With r2SCAN, we obtain for Mg₂RhSn [P6₃/mmc] an E_form of -0.48 eV atom⁻¹. With r²SCAN+rVV10, we obtain for C₃H₅F₅N₂O₂V₂ [P2₁] an atomic volume of 10.2 Å^3/atom. In experiments on it, the volume is 10.64 Å³/atom (93 K, diffraction). Calculations on SrMg₉Al₃ [C2/m] with r2SCAN yield an elastic constant C44 of 38.6 GPa, an elastic constant C55 of 26.3 GPa, an elastic constant C66 of 27.1 GPa, an elastic constant C15 of 0.7 GPa, an elastic constant C25 of -2.4 GPa and an elastic constant C35 of 0.3 GPa. Calculations on Ti₂Rh₉Cu [P4/mmm] with r2SCAN yield an imaginary part of the dielectric constant due to interband transitions at 3 eV of 25 and an imaginary part of the dielectric constant due to interband transitions at 5 eV of 6.5.